As2BaO8Zn2 (R-3) by r2SCAN -> magnetic moment 0.00 μB/atom
Ac2NSb (P4/nmm) by r2SCAN+rVV10 -> magnetic moment 0.00 μB/atom
Co4MnPt3 (R-3m) by r2SCAN -> magnetic moment 1.56 μB/atom
BiCuMo3O12 (P2_1/c) by r2SCAN -> magnetic moment 0.00 μB/atom
Al2Mg10P44Si21Zn11 (C2) by LAK -> magnetic moment 0.00 μB/atom
(C6H8ON5)(NO3) (P-1) by r2SCAN+rVV10 -> magnetic moment 0.00 μB/atom
SiSe2 (P21/c) by r2SCAN+D4 -> magnetic moment 0.00 μB/atom
CoSiTe (P2_1/c) by r2SCAN+rVV10 -> magnetic moment 0.00 μB/atom
GeP3RbSiSn (Cmc2_1) by r2SCAN+rVV10 -> magnetic moment 0.00 μB/atom
Se3SnSr2 (C2/m) by r2SCAN+rVV10 -> magnetic moment 0.00 μB/atom
Bi3CsHf11 (P-3m1) by r2SCAN -> magnetic moment 0.00 μB/atom
NaO8Pa3 (R-3m) by r2SCAN+rVV10 -> magnetic moment 0.00 μB/atom
Rb7Bi4Hf3TaO18 (Pm) by r2SCAN -> magnetic moment 0.00 μB/atom
MgO16Si2Ti3V2 (C2/m) by PBEsol -> magnetic moment 0.00 μB/atom
AlAs2La (I-42d) by HSE06+D3 -> magnetic moment 0.00 μB/atom
Co16Si15Sn (R3) by r2SCAN -> magnetic moment 0.00 μB/atom
AsHf13Lu3Te31 (P3m1) by r2SCAN -> magnetic moment 0.00 μB/atom
BeO2Zn (Pca2_1) by HSE06 -> magnetic moment 0.00 μB/atom
YAlS3 (Pnma) by r2SCAN -> magnetic moment 0.00 μB/atom
LiAuF4 (Cmc21) by r2SCAN+rVV10 -> magnetic moment 0.00 μB/atom
As2Mo6NdS6 (R-3) by r2SCAN (remark: 4f moments left out) -> magnetic moment 0.00 μB/atom
pyrochlore Mn2O7Y2 by r2SCAN -> magnetic moment 0.55 μB/atom [experiment: saturation moment per atom 0.4818 μB (powder, 5 K, magnetization versus field)]
B2NbO6Tl (Pna2_1) by r2SCAN -> magnetic moment 0.00 μB/atom
C8Zr11 (P2/m) by r2SCAN (remark: the magnetic order is undecided) -> magnetic moment 0.06 μB/atom